First-principles data

## linzhiite (iron disilicide), As atom occupying a Si lattice site, 1 in 16
HSE06 results
remark: doubtful: the cells may be in different spin or electronic states, so their differences needn't come from the stated change
electronic DOS in a window of about ±0.4 eV centered on the Fermi energy: 0.108 states/eV per atom

## Sc2Rh4Ag2B [I4/mmm]
HSE06 results
bulk modulus B0: 166 GPa

## GaCl (gallium monochloride) [C2/m]
r²SCAN+D3(BJ) results
mh* (harmonic average over directions): 0.161 mₑ

## Ba3Zn2Ge4 [C2/m], (001) surface, 8.9 Å film
r2SCAN results
electronic DOS in a window of about ±0.2 eV centered on the Fermi energy: 0.460 states/eV per atom

## HgZn3Te4 [Pmn21], Bi atom occupying a Hg lattice site, 1 in 4
r²SCAN+SOC results
remark: doubtful: it includes the strain energy of another functional's geometry
ΔE_sub: 1.67 eV

## LiNbO3-type magnesium titanate [R3c], W atom occupying a Ti lattice site, 1 in 8
r2SCAN results
a-axis lattice constant: 5.080 Å
lattice constant c: 13.78 Å
average distance from the impurity site to the 3 nearest atoms: 1.969 Å
volume change per atom: 0.855 %

## TiAg2Cu3Al4 [Cm], (010) slab, 4.1 Å film
WC results
remark: doubtful: it includes the strain energy of another functional's geometry
surface energy per unit area: 1.37 J m-2

## HfV6Ga6 [Immm]
MS-B86bl results
electronic DOS in a window of about ±0.4 eV centered on the Fermi energy: 0.824 states/eV per atom

## W4Cr5 [I4/mmm]
MACE-MPA-0 (machine-learned potential) results
bulk modulus B0: 296 GPa

## AuZnGe [F-43m], (110) slab, 10.7 Å film
HSE06 results
electronic DOS in a window of about ±0.2 eV centered on the Fermi energy: 0.223 states/eV per atom

## BaIrP [P213], Sb atom occupying a P lattice site, 1 in 16
r2SCAN results
a-axis lattice constant: 6.537 Å
average distance from the impurity site to the 3 nearest atoms: 2.592 Å
volume change per atom: 1.650 %

## BaIrNiSi2 [I-4m2], (100) slab, 6.0 Å film
PBEsol results
surface energy per unit area: 1.27 J m-2

## Hf6ZrTiN2 [Fm-3m]
PBEsol results
vL (polycrystal): 4.836 km s⁻¹
aggregate shear-wave velocity VS: 2.743 km s⁻¹
elastic-constant Debye temperature TD: 350.0 K

## Ir2CuZn [P4mm]
PET-OMAD-S (machine-learned potential) results
remark: without LO-TO splitting
highest-frequency Γ mode without LO–TO splitting: 220 cm⁻¹

## NbRu [P4/mmm]
optB88-vdW results
electronic DOS in a window of about ±0.4 eV centered on the Fermi energy: 1.161 states/eV per atom

## CoPdNi2 [R3m], (11-20) slab, 6.4 Å film
PBEsol results
mean nearest-neighbour (NN) spacing: 2.395 Å
slab thickness between the outermost nuclei: 5.429 Å
min. internuclear distance: 2.316 Å

## CdHg11S12 [Pm]
PBEsol results
V/N: 25.5 Å³ per atom

## HfZrSn [P-62m], (10-10) slab, 20.0 Å film
r²SCAN+SOC results
work function φ: 3.86 eV

## Ag2TeS2Se [Cc], Bi atom occupying a Te lattice site, 1 in 8
r2SCAN results
a-axis lattice constant: 6.989 Å
lattice constant b: 11.74 Å
lattice constant c: 7.839 Å
average distance from the impurity site to the 3 nearest atoms: 2.621 Å
volume change per atom: -1.751 %

## MgZn2O3 [Amm2], Mn atom occupying a Zn lattice site (site 3 of 4), 1 in 8
HSE06 results
remark: doubtful
calculated largest energy gap near the Fermi level: 1.552 eV
experiment: MgZn2O3 (alloy, P63mc): band gap = 3.99 eV (film, optical transmission)

## V5MnRu4 [P4/mmm], (110) slab, 8.3 Å film
HSE06 results
electronic DOS in a window of about ±0.2 eV centered on the Fermi energy: 0.538 states/eV per atom

## Hf2MoFe3 [R-3m], neutral Mo antisite on the Fe site, 24-atom cell, from the pure elements
PET-OMat-S (machine-learned potential) results
remark: not the ground state
defect formation energy: 0.55 eV

## Mg5NiO6 [C2/m], neutral O vacancy (site 2 of 2), 36-atom cell
r2SCAN results
total magnetic moment per cell: 6 Bohr magnetons
largest local spin magnetic moment μ_spin: 1.643 Bohr magnetons

## InGa7P6As2 [Cm], neutral P antisite on the As site (site 2 of 2), 32-atom cell
PBE0 results
calculated largest energy gap near the Fermi level: 2.682 eV
calculated HOMO-LUMO gap: 2.682 eV

## Mg2Rh [Cmcm], (110) surface, 12.4 Å film
HSE06 results
work function φ: 3.26 eV

## NaLi5Te2F2 [I4/mmm]
WC results
ΔHf: -1.84 eV atom⁻¹

## haydeeite (MgH6Cu3O6Cl2)
LDA results
largest local spin magnetic moment μ_spin: 0.000 Bohr magnetons

## CoIrPt4Al8 [C2/m]
r2SCAN results
electronic DOS in a window of about ±0.4 eV centered on the Fermi energy: 0.173 states/eV per atom
enthalpy of mixing ΔH_mix from the R-3m end members CoPt2Al4 and IrPt2Al4: 3.507 meV/atom

## La3Al4Ge2 [C2/m], (010) slab, 4.3 Å film
HSE06 results
remark: doubtful: it includes the strain energy of another functional's geometry
surface energy per unit area: 1.18 J m-2

## Ba4Au3Zn [Pmm2]
r2SCAN results
electronic DOS in a window of about ±0.4 eV centered on the Fermi energy: 0.744 states/eV per atom

## Pb5S2SeTe2 [Imm2], (010) slab, 6.2 Å film
HSEsol results
CBM depth below vacuum: 3.05 eV

## Sr4RhAg2 [C2/m], (110) slab, 13.2 Å film
PBEsol results
surface energy per unit area: 0.64 J m-2